Benchmark for MoO(PO4) (P4/n)

### Curie-Weiss temperature
| source | value | notes |
|---|---|---|
| r2SCAN+U+rVV10 | 8.2 K | calculated |
| experiment | -4 K | give or take 1, in the basal plane, from the magnetic susceptibility, on a single crystal |

### Lattice constant a
| source | value | notes |
|---|---|---|
| DFT (r2SCAN) | 6.207 Å | calculated |
| DFT-PBEsol | 6.221 Å | calculated |
| experiment | 6.177 Å | - |
| experiment | 6.204 Å | tetragonal, single crystal, single-crystal x-ray diffraction |

### Lattice constant c
| source | value | notes |
|---|---|---|
| DFT (r2SCAN) | 4.233 Å | calculated |
| DFT-PBEsol | 4.192 Å | calculated |
| experiment | 4.293 Å | - |

### Density
| source | value | notes |
|---|---|---|
| r2SCAN+U | 4.18 g/cm³ | calculated |
| r2SCAN+rVV10 | 4.32 g/cm³ | calculated |
| DFT (r2SCAN) | 4.18 g/cm³ | calculated |
| DFT-PBEsol | 4.236 g/cm³ | calculated |
| r2SCAN+U+rVV10 | 4.32 g/cm³ | calculated |
| experiment | 4.19 g/cm³ | single crystal, X-ray density, X-ray diffraction |
| experiment | 4.06 g/cm³ | single crystal, directly measured density |